CdZnHg2S4 [Pm, #6], 2/2 superlattice by DFT-HSE06 => cell volume per atom 24 Å³ per atom
SrSbO2Cl [P21/m] by optB88-vdW (remark: doubtful: it includes the strain energy of another functional's geometry) => formation energy from the elements -2.3 eV/atom
PdPtZr3Hf3 [R3, #146], 1/1 superlattice by DFT-r2SCAN => formation energy from the elements -0.4 eV/atom
Rb2CaMgSb2 [P-4m2] by DFT (LDA) (remark: doubtful: it includes the strain energy of another functional's geometry) => formation energy from the elements -0.7 eV/atom
GaAlAgS3Br [Cm, #8], 1/1 superlattice by r²SCANh => theoretical band gap 2.7 eV
YbNi2As2 [I4/mmm] by DFT-r2SCAN => unit-cell parameter a 4.006 Å, unit-cell edge length c 9.903 Å, ρ 9.203 g/cc, mean distance to the closest neighbouring atom 2.488 Å, avg. distance from Ni to its 4 NNs 2.332 Å
WPd2Cd [R-3m] by PBEsol+DMFT => largest long-lived d-shell local moment in the paramagnetic state 0.019 μB, largest equal-time local magnetic moment of any d shell 0.690 μB, quasiparticle mass enhancement 1.016
CoPd3 [I4/mmm] by AM05 => net spin moment 0.7 μ_B/atom; vs measured: CoPd3 (phase not stated): saturation moment per atom 0.84 μB
NbRuO4 [Cmmm], 1 + 1 superlattice by SCAN+rVV10 => electronic density of states near the Fermi level (within about 0.4 eV) 0.626 states/eV per atom
Fe2CoMn [P4/mmm, #123], 1/1 superlattice by DFT-r2SCAN => net spin moment 2.0 μ_B/atom
AgCuC4N6 [Amm2, #38], 2/2 superlattice by PBEsol+D3(BJ) => theoretical band gap 2.8 eV
Cr2Ru3Rh3Zn4 [Pmmm], 2 + 2 superlattice by DFT-r2SCAN => net spin moment 0.4 μ_B/atom
SnPd2CaSi [I4mm, #107] by DFT-HSE06 => formation energy from the elements -0.8 eV/atom
AlRe4W [F-43m, #216] by HISS+SOC => electronic density of states near the Fermi level (within about 0.4 eV) 0.601 states/eV per atom
C49 TiSi2 [Cmcm, #63] by DFT-r2SCAN => unit-cell parameter a 3.529 Å, lattice parameter b 13.53 Å, unit-cell edge length c 3.565 Å, ρ 4.059 g/cc, mean distance to the closest neighbouring atom 2.489 Å, avg. distance from Ti to its 10 NNs 2.659 Å; vs measured: density 3.9 g/cm³ (C49); TiSi2 (Cmcm): a = 3.55, b = 13.49, c = 3.55 Å (film, X-ray diffraction, on the paper's own axes)
Mn4BC [P4/mcc, #124], 1/1 superlattice by PET-OMat-S (machine-learned potential) => cell volume per atom 9 Å³ per atom
CoFeSc4 [I422, #97] by DFT-r2SCAN => cell volume per atom 18 Å³ per atom
AgLi4 [I4/m, #87] by DFT-PBEsol => cell volume per atom 17 Å³ per atom
SnGeS2 [P21/c], 2 + 2 superlattice by r²SCAN+rVV10 => avg. distance from Sn to its 3 NNs 2.640 Å, avg. distance from Ge to its 3 NNs 2.432 Å
AlGaSeS, isolated sheet, 2L, θ = 180°, Se atop Se by DFT (LDA) (remark: doubtful) => valence band maximum below the vacuum level 5.2 eV
Ga2Mg2S5, isolated sheet, 2L, θ = 180°, S atop S by HSE06+D3 => electron affinity 3.6 eV
alpha-cristobalite GeO2 [P41212] by DFT-r2SCAN => cell volume per atom 15 Å³ per atom; vs measured: GeO2 (P42/mnm): volume 9.23 Å³/atom (diffraction)
Ru2MoTaSi2 [Pmm2, #25], 1/1 superlattice by DFT-HSE06 => theoretical band gap 0.0 eV
FeZr6Se2 [P-62m, #189] by HSE12 => cell volume per atom 19 Å³ per atom